Computed values

With DFT-LDA, we obtain for the (11-20) trigonal PbSi5 surface (space group No. 156) (film 6.0 angstroms in thickness) (remark: doubtful: it includes the strain energy of another functional's geometry) a specific surface energy of 1.04 J/m2.
With PET-OMAD-S+D3(BJ) (machine-learned potential), we obtain for a sheet of Hf3ZrSe8 (space group P2/m) (2 layers) an energy of cleavage of 0.77 J/m2.
With DFT-LDA, we obtain for the (001) surface of CrB (space group Cmcm) (5.8 Å film) (remark: doubtful) a workfunction of 4.94 eV. In experiments on CrB (Cmcm), the work function is 3.03 eV (298 K).
With DFT (PBEsol), we obtain for a neutral Ir antisite on the W site (Ir_W) in tetragonal IrO4W (space group No. 109) (24-atom cell, μi = μi(pure element)) (remark: doubtful: it includes the strain energy of another functional's geometry) a ΔEf of 2.61 eV.
With optB86b-vdW, we obtain for a Bi dopant on a Zn site (Bi_Zn) in rhombohedral ordered Mg0.5Zn0.5O (space group No. 166) (1-in-8 replacement) (remark: doubtful: it includes the strain energy of another functional's geometry) a substitution energy E_sub of 4.00 eV.
With vdW-DF2, we obtain for orthorhombic N3Sc2Y (space group No. 71) a computed energy gap between occupied and unoccupied states of 0.104 eV.
Calculations on the (100) orthorhombic AgIrSi2 surface (space group No. 31) (film 5.4 angstroms in thickness) with DFT (PBEsol) yield a DOS within ~0.2 eV of EF of 0.395 states/eV per atom.
With PBE+D3(BJ), we obtain for a Pb dopant on a Na site (Pb_Na) in cubic Laves phase Au2Na (1-in-8 replacement) a substitution energy E_sub of 0.96 eV.
Calculations on monoclinic Cd5PbS3Se2Te (space group No. 8) with PET-OMat-S+D3(BJ) (machine-learned potential) yield a highest Γ-point phonon frequency of the simulation cell of 268.7 cm^-1 and an enthalpy of mixing ΔH_mix from the Cm end members PbCd5Se5Te and PbCd5S5Te of 12.33 meV/atom.
With DFT (PBEsol), we obtain for a Pb dopant on an In site (Pb_In) in rhombohedral Ga2InO6Sc (space group No. 146) (1-in-4 replacement) an a of 5.218 Å, a cell length c of 14.09 Å, an average of the 6 shortest interatomic distances from the doping site of 2.341 Å and a relative change in volume per atom of 1.394 %.
Calculations on orthorhombic C4HfNbTa2 (space group No. 65) with DFT (PBEsol) (remark: doubtful: it includes the strain energy of another functional's geometry) yield an enthalpy of formation of -0.77 eV per atom.
Calculations on trigonal PdSeTe (space group No. 156) with DFT (PBEsol) yield an a of 3.900 Å and a cell length c of 4.867 Å.
With PET-OMat-S (machine-learned potential), we obtain for a neutral Se vacancy in NiSe (space group R3m) (30-atom cell, Se-rich) a ΔEf of 1.68 eV.
With HSE06@PBE, we obtain for Ga2PAs (space group C2/m) a computed minimum direct band gap of 1.319 eV. In the lab, GaP0.5As0.5 (alloy, F-43m) shows a smallest direct gap of 2.04 eV (polycrystal, 1e+17 carriers per cm³, 300 K, electroreflectance).
Calculations on a neutral Te interstitial in Hf4SSe6Te (space group Pm) (24-atom cell, from the pure elements) with DFT (PBE) (remark: doubtful: it includes the strain energy of another functional's geometry) yield a ΔEf of 3.13 eV.
With DFT (PBEsol), we obtain for a neutral vacant N site (Vac_N) (next to 3 Al and 1 Ga) in rhombohedral ordered Ga0.5Al0.5N (space group No. 160) (28-atom supercell) a computed max. energy gap near EF of 2.518 eV and a computed energy gap between occupied and unoccupied states of 0.000 eV.
With GFN1-xTB (tight binding), we obtain for triclinic ordered Al0.75In0.25P0.5As0.5 (space group No. 1) an enthalpy of mixing ΔH_mix from the Cm end members In2PAs and Al2PAs of -170.6 meV/atom.
Calculations on a neutral C interstitial in WMo5 (space group P4/mmm) (24-atom cell, Mo-rich) with DFT (PBEsol) yield a ΔEf of 1.77 eV.
With DFT (PBE), we obtain for VCoSi (space group Pnma) an a of 5.969 Å, a lattice parameter b of 3.563 Å, a cell length c of 6.840 Å, a D_calc of 6.299 g/cm^3, an average nearest-neighbor distance of 2.340 Å and a smallest interatomic separation of 2.251 Å. As measured, it has a = 5.954, b = 3.596, c = 6.856 Å (293 K, diffraction, on the paper's own axes).
With rVV10, we obtain for the (11-20) rhombohedral ordered NaTa0.5Nb0.5O3 surface (space group No. 148) (film 11.1 angstroms in thickness) (remark: doubtful: it includes the strain energy of another functional's geometry) a specific surface energy of 1.15 J/m2.
With r2SCAN meta-GGA, we obtain for a neutral Ga antisite on the Se site (Ga_Se) in β-GaSe (32-atom supercell) (remark: doubtful: the moment doesn't fit the electron count, so bands are partly filled on this k-mesh) a net spin magnetisation per cell of 0.778 μB and a maximum local spin moment of 0.124 μB.
With DFT (PBE), we obtain for a sheet of ordered Bi2S0.5Se2.5 (remark: doubtful) an electron affinity of 4.89 eV.
With DFT (PBEsol), we obtain for a neutral K vacancy in alpha-KHF2 (space group I4/mcm) (32-atom cell) an average outward displacement of the defect's nearest neighbors of 0.151 Å and a maximum atomic displacement in the host lattice of 0.247 Å.
With PET-OMAD-S+D3(BJ) (machine-learned potential), we obtain for monoclinic BiSSb3Se2Te3 (space group No. 8) a bulk modulus B0 of 45 GPa.
Calculations on the (11-20) rhombohedral NaSbTe2 surface (space group No. 166) (film 8.7 angstroms in thickness) with DFT-LDA yield an ionization potential of 4.80 eV.
With DFT (PBEsol), we obtain for monoclinic O4SiTi (space group No. 3) an enthalpy of formation of -2.95 eV per atom.
With DFT (PBE), we obtain for a Nb dopant on a Ti site (Nb_Ti) in tetragonal ordered Hf0.5Ti0.5O2 (space group No. 119) (1-in-5 replacement) (remark: doubtful: it includes the strain energy of another functional's geometry) a substitution energy E_sub of 1.46 eV.
With PW91, we obtain for a neutral vacant Zn site (Vac_Zn) (site 2 of 3) in rhombohedral ordered Mg0.4Zn0.6O (space group No. 160) (30-atom supercell) a net spin magnetisation per cell of 1.998 μB and a maximum local spin moment of 0.418 μB.
With revPBE+D3(BJ), we obtain for a neutral P antisite on the As site (P_As) in monoclinic Al6As2P3Sb (space group No. 5) (36-atom cell, μi = μi(pure element)) (remark: doubtful: it includes the strain energy of another functional's geometry) a ΔEf of -0.26 eV.
Calculations on the (100) surface of CsCNS (space group Pnma) (8.2 Å film) with DFT (PBE) yield an electron affinity of 1.41 eV.
Calculations on SnSb2S2Te2 (space group R-3m) with PET-OMAD-S (machine-learned potential) yield a volume per atom of 26.1 Å^3/atom.
With r2SCAN meta-GGA, we obtain for a neutral vacant Zn site (Vac_Zn) in tetragonal AsBaFZn (space group No. 129) (32-atom supercell) (remark: doubtful: the moment doesn't fit the electron count, so bands are partly filled on this k-mesh) a net spin magnetisation per cell of 0.664 μB and a maximum local spin moment of 0.086 μB.